| Compound | Space group | Case | Method | Result | observed |
|---|---|---|---|---|---|
| InHCl2 | P21/m | - | vdW-DF-cx | ΔHf -0.8 eV atom⁻¹ | - |
| AlH3 | R-3c | at 15 GPa | PBEsol | cell parameter a 3.967 angstrom; c-axis length 11.18 angstrom; density 1.962 g/cc; average nearest-neighbour interatomic distance 1.675 angstrom; minimum distance from H to its nearest neighbors 1.675 angstrom; longest H–neighbour distance in the first coordination sphere 1.675 angstrom | AlH3 (R-3c) at ambient pressure: a = 4.449, c = 11.804 Å (powder); AlH3 (α, R-3c) at ambient pressure: density 1.477 g/cm³ |
| GaAsO4 | C2/m | - | PBEsol | theoretical band gap 1.1 eV | - |
| Nb3Sb2 | R-3m | at 4 GPa | r2SCAN | cell parameter a 5.800 angstrom; c-axis length 21.39 angstrom; density 8.348 g/cc; average nearest-neighbour interatomic distance 2.856 angstrom; minimum distance from Sb to its nearest neighbors 2.851 angstrom; longest Sb–neighbour distance in the first coordination sphere 2.994 angstrom | - |
| VCuAl | P4/nmm | -0.5% biaxial strain in the (100) plane | BEEF-vdW | cell volume per atom 14 Å³/atom | - |
| MgCN2 | R-3m | - | vdW-DF-cx | cell volume per atom 11 Å³/atom | - |
| Co2NiCu3Sn2 | Pm | +0.5% uniaxial strain along [001] | PBEsol | N(E) within ~0.2 eV of EF 0.758 states/eV per atom; spin polarization near EF -37.60 %; highest spin moment of any atom 1.023 Bohr magnetons; strain energy 0.131 meV/atom; axial stress under uniaxial loading (tensile positive) 0.708 GPa | - |
| Hf4ZrTiS2Se10 | P1 | +2% biaxial strain in the (001) plane | rev-vdW-DF2 | theoretical band gap 0.2 eV | - |
| rhombohedral P | - | +0.5% uniaxial strain along [1-100] | HSE06+D3(BJ) | theoretical band gap 0.0 eV | unstrained P (black phosphorus (orthorhombic, layered), Cmce): band gap 0.28 eV (12 K, FTIR reflectivity) |
| Pb2ZnGe2O7 | P-421m | at 9 GPa | HSE06 | theoretical smallest valence-to-conduction band gap at the same k-point 3.296 eV; 50th-percentile optical transition energy 8.968 eV | - |
| Ni4Cu5Ru3 | P3m1 | - | r2SCAN | magnetization M 0.6 μB per atom | - |
| Cd2Hg2S3Se | Pm | -1.5% biaxial strain in the (010) plane | r2SCAN | theoretical band gap 0.5 eV | - |
| Y4Ga3Sn | Pmm2 | - | optPBE-vdW | N(E) within ~0.2 eV of EF 0.774 states/eV per atom | - |
| Cd4MnS4Se | I-4 | spins ferromagnetic | rVV10+U | magnetization M 0.5 μB per atom | - |
| Cu3As | Pm-3m | - | GW (G0W0 from r2SCAN) | theoretical smallest valence-to-conduction band gap at the same k-point 1.097 eV | - |
| Zr3Ti3Sn2Ga | P-62m | - | r2SCAN | ΔHf -0.6 eV atom⁻¹ | - |
| WAlO4 | Cmmm | +1.5% uniaxial strain along [010] | PET-OMAD-S (machine-learned potential) | cell volume per atom 10 Å³/atom | unstrained WAlO4 (C2/m): volume 9.78 Å³/atom (diffraction) |
| B2CS | I-42d | - | RPA@r2SCAN | ΔHf -0.3 eV atom⁻¹ | - |
| Nb2Co3Cu | R-3m | - | mBEEF | cell volume per atom 12 Å³/atom | - |
| SnPt4S7Se3 | P3m1 | - | TASK | theoretical band gap 0.2 eV | - |
| TaW4Mo4 | I4/mmm | - | r2SCAN+rVV10 | ΔHf -0.1 eV atom⁻¹ | - |
| RbZn4P3 | R-3m | on the lattice of KZn4P3 | PBEsol | second-order elastic constant C33 101.1 GPa; second-order elastic constant C44 31.19 GPa; VRH Poisson's ratio 0.259; longitudinal sound velocity vl (polycrystalline) 4.923 km s⁻¹; transverse wave speed cT in a polycrystalline solid 2.807 km s⁻¹; Debye temperature from elastic constants 345.3 K | - |
| MoSn3S8 | P3m1 | - | HSE06 | theoretical band gap 0.0 eV | - |
| LaPtAsO | P4/nmm | - | PBEsol | theoretical band gap 0.0 eV | - |
| Ce2N2Cl5 | Cmmm | - | PBEsol | N(E) within ~0.2 eV of EF 1.107 states/eV per atom | - |
| CoNiFe6 | Cmmm | - | PET-OMat-S (machine-learned potential) | cell volume per atom 11 Å³/atom | - |
| W3TaS2Se4Te2 | P3m1 | P3m1 order with 8% unlike pairs | r2SCAN+D3(BJ) | N(E) within ~0.4 eV of EF 0.192 states/eV per atom; total energy with respect to the P3m1 configuration with 0% unlike-atom pairs -5.534 meV/atom | - |
| Cd2ZnS3 | P3m1 | - | r2SCAN | Voigt–Reuss–Hill shear modulus 20.47 GPa; Hill-averaged Young's modulus 55.57 GPa; second-order elastic constant C11 94.99 GPa; second-order elastic constant C12 47.96 GPa; second-order elastic constant C13 45.90 GPa | - |
| YLu2As3 | I4/mmm | - | r2SCAN | density 7.794 g/cc; average nearest-neighbour interatomic distance 2.845 angstrom; cell parameter a 4.055 angstrom; c-axis length 17.20 angstrom; average Lu-site bond length (6 nearest neighbors) 2.863 angstrom | - |
| CaMn2P2 | I4/mmm | -0.5% biaxial strain in the (001) plane | TM | N(E) within ~0.2 eV of EF 0.613 states/eV per atom; spin polarization near EF -43.46 %; highest spin moment of any atom 1.317 Bohr magnetons | unstrained CaMn2P2 (P-3m1): ordered moment 4.2 μB (single crystal, for Mn, 6 K, single-crystal neutron diffraction) |
| C16H11N3 | P-1 | at 1 GPa | r2SCAN+D3(BJ) | harmonic average of the effective mass of holes over crystal directions 2.005 m_e | - |
| Sc4SeS2 | R-3m | - | SevenNet-0 (machine-learned potential) | lowest optical-branch frequency at the BZ center (negative for an imaginary mode) 72.56 cm-1 | - |